First-principles data

Within PET-MAD-S 1.6 (machine-learned potential), rhombohedral MoZrCN (space group R3m, no. 160) is found to have a lowest zone-center optical phonon frequency (negative if imaginary) of 141.5 1/cm.
Within DFT (PBE), trigonal MgBaNa2PNO8 (space group P3, no. 143) (+3.6% uniaxial strain along [11-20]) is found to have a strain energy per atom of 4.714 meV/atom and a uniaxial normal stress (compression negative) of 3.568 GPa.
Within SevenNet-l3i5 (machine-learned potential), trigonal WTa2CN2 (space group P3m1, no. 156) is found to have a ΔHf of -0.59 eV per atom.
Within PBE+D3(BJ), TaPtTe4 (space group P2/m) (at 6 GPa) is found to have a cell volume per atom of 23.7 A^3/atom.
tetragonal HgRb2F4 (space group I4/mmm, no. 139) (at 1 GPa) was studied in AM05, where its cell volume per atom equals 19.8 A^3/atom.
Within hybrid DFT (HSE06), GaSc5N6 (space group P-6m2) is found to have a calculated band gap Eg of 2.10 eV.
Within DFT (PBE), zinc-blende GaSb (on the lattice of AlSb) is found to have a GH of 28.36 GPa, a VRH Young's modulus of 70.30 GPa, a C11 of 71.99 GPa, a C12 of 31.47 GPa, a C44 of 35.53 GPa and a νH of 0.239. As measured, unstrained GaSb (F-43m) has a C12 of 40.27 GPa. As measured, unstrained GaSb (cubic, F-43m) has a C11 of 88.5 GPa (298 K). As measured, unstrained GaSb (sphalerite, F-43m) has a Young's modulus of 76 GPa. As measured, unstrained GaSb (zinc blende, F-43m) has a C44 of 43.2 GPa (300 K). As measured, unstrained GaSb (zincblende, F-43m) has a shear modulus of 35.4 GPa (isotropic polycrystal average) and a Poisson's ratio of 0.31.
Within DFT (PBEsol), MnP-type CrP (space group Pnma) (-0.75% biaxial strain in the (001) plane) is found to have a density of states within about 0.2 eV of the Fermi energy of 0.824 states/eV per atom, a strain energy per atom of 1.836 meV/atom and a direction-averaged in-plane stress σip (positive for tension) of -3.157 GPa.
Within PBE+D3, γ-GaSe (+1% biaxial strain in the (0001) plane) is found to have a cell volume per atom of 25.5 A^3/atom. Experiment gives unstrained GaSe (P63/mmc) a volume of 24.24 Å³/atom (diffraction).
cubic Pt2Ca (space group Fd-3m, no. 227) (on the lattice of CaAl2) was studied in DFT (PBEsol), where its density of states within about 0.2 eV of the Fermi energy equals 0.730 states/eV per atom, its GH equals 38.26 GPa, its VRH Young's modulus equals 97.69 GPa, its C11 equals 113.9 GPa, its C12 equals 52.45 GPa and its C44 equals 44.27 GPa.
Within PET-MAD-S 1.6 (machine-learned potential), tetragonal Hf2N (space group P42/mnm, no. 136) (+2.25% biaxial strain in the (001) plane) is found to have a cell volume per atom of 15.8 A^3/atom.
Within SCAN, tetragonal AlIn5P6 (space group P-4m2, no. 115) (at 6 GPa) is found to have a directionally averaged hole effective mass (harmonic mean) of 0.237 m_e.
Within DFT (PBEsol), zinc-blende InP (space group F-43m) is found to have a cell volume per atom of 25.4 A^3/atom. Experimentally, InP (F-43m) has a volume of 25.03 Å³/atom (diffraction).
Within DFT (PBE), orthorhombic GaLiO2 (space group Pna21, no. 33) (+1% biaxial strain in the (010) plane, other dimensions held) is found to have a ⟨dNN⟩ of 1.909 Å, a minimum first-shell distance around Li of 2.000 Å and a longest center-to-vertex distance in the Li coordination polyhedron of 2.033 Å.
orthorhombic In7Au4Sb (space group Amm2, no. 38) (-3% uniaxial strain along [010]) was studied in DFT (PBEsol), where its longest center-to-vertex distance in the Sb coordination polyhedron equals 2.864 Å and its average transverse strain equals 1.079 %.
rhombohedral PbSi4C5 (space group R3m, no. 160) was studied in PET-OMat-S (machine-learned potential), where its bulk modulus B0 equals 169 GPa.